Computed values

Q: What does r2SCAN+rVV10 give for Ca₂Cu₆P₅ (space group I4/mmm)?
A: The net magnetization is 0.00 μ_B/atom.

Task: estimate the r²SCAN result for Ti₂Si (space group P6₃/mmc).
Answer: average volume per atom 15.0 Å³/atom

Task: estimate the r2SCAN+rVV10 result for V (space group Pm-3n) (NM calculation).
Answer: average volume per atom 13.4 Å³/atom
When V (Im-3m) is measured, the volume is 13.86 Å³/atom (diffraction).

Q: What does RPBE give for a Rh₂In₅(31-1) slab (space group C2/m) (remark: on (31−1), next to Rh)?
A: The DFT-RPBE energy of side-by-side H₂ dissociation products is -0.11 eV.

Q: What does the study of adsorption in HSE06+D4 (starting from r2SCAN+rVV10's structures) give for a Cu₄S₃I(010) slab (space group Pmn2₁)?
A: The HSE06-D4 adsorption energy of CO is -0.57 eV.

Task: estimate the r²SCAN result for a Co₅Ni₄(211) slab (space group I4/mmm).
Answer: surface energy 2.58 J/m2

Q: What does r2SCAN+rVV10 give for ordered InAs₀.₅P₀.₅ (space group P-4m2)?
A: The compression modulus is 65 GPa.

Q: What does r2SCAN+U give for CaZrMo(PO₄)₃ (space group R3c)?
A: The maximum local magnetic moment is 1.74 μ_B, the magnetisation μ0M is 0.00 T and the E(lowest non-FM order) − E(FM) is -1 meV per magnetic atom.

Task: estimate the r²SCAN result for ScTi₇Al₂₄ (space group P4/mmm).
Answer: average volume per atom 15.9 Å³/atom

Q: What does r2SCAN+rVV10 give for Co2PdTe6 (space group P-31m)?
A: The average volume per atom is 23.1 Å³/atom.

Task: estimate the r²SCAN result for cubic V₃Si.
Answer: calculated density 5.87 g/cm3, energy relative to competing phases -38 meV atom⁻¹, cohesive energy 5.18 eV per atom and density of states at the Fermi level 1.21 per eV per atom
Experiment gives V3Si (Pm-3n) a density of 5.76 g/cm³ (A15, calculated from X-ray cell).

Task: estimate the r²SCAN result for NbW₈ (space group I4/mmm).
Answer: formation enthalpy -0.03 eV per atom

Task: estimate the r²SCAN result for the (102) surface of SrPdCd4 (space group Pmma).
Answer: surface energy 0.78 J/m2

Task: estimate the r²SCAN result for a CdMo₆Se₈(10-11) slab (space group R-3) (remark: on (10−11), C nearest to Cd, O to Mo).
Answer: energy of dissociatively adsorbed CO₂ with adjacent fragments, using the r²SCAN functional 1.24 eV

Task: estimate the HSE result for Ba₅Sb₄ (space group Cmce).
Answer: calculated band-gap energy 0.73 eV

Task: estimate the r²SCAN result for Sr₃LaNb₃O₁₂ (space group R3).
Answer: calculated density 5.71 g/cm3, energy relative to competing phases 5 meV atom⁻¹ and cohesive energy 6.58 eV per atom

Task: estimate the DD-RSH-CAM with spin-orbit coupling result for NaYP₂O₇ (space group P2₁/m).
Answer: calculated band-gap energy 9.71 eV

Task: estimate the r²SCAN result for Ag₂CdSiSe₂S₂ (space group C2).
Answer: formation enthalpy -0.50 eV per atom

Task: estimate the r²SCAN result for the (120) surface of Ba2ZnAs2 (space group Ibam).
Answer: surface energy 0.51 J/m2

Q: What does r²SCAN give for a MoPt2-type WPt₂(110) slab?
A: The surface energy is 2.21 J/m2.

Q: What does G₀W₀@HSE06 give for Ag₂NiMnO₄ (space group P2/m) (start: HSE06)?
A: The QP energy gap Eg from HSE06-based G0W0 is 1.82 eV, the smallest same-spin direct gap from G0W0 on top of HSE06 is 1.83 eV, the splitting between majority- and minority-spin conduction band edges in HSE06-based G0W0 is 0.00 eV and the valence band edge spin splitting (HSE06+G0W0) is 0.00 eV.

Q: What does r2SCAN+rVV10 give for a BaAg₂Te₂(111) slab (space group Pnma)?
A: The surface energy is 0.60 J/m2.

Task: estimate the r2SCAN+rVV10 result for Ag₂CdSnSe₄ (space group Pm).
Answer: formation enthalpy -0.33 eV per atom
Measurements on Ag2CdSnSe4 (orthorhombic, Cmc21) find a formation enthalpy of -300.8 kJ/mol (298 K, EMF).

Task: estimate the r²SCAN result for Co₈Cu (space group I4/mmm).
Answer: compression modulus 205 GPa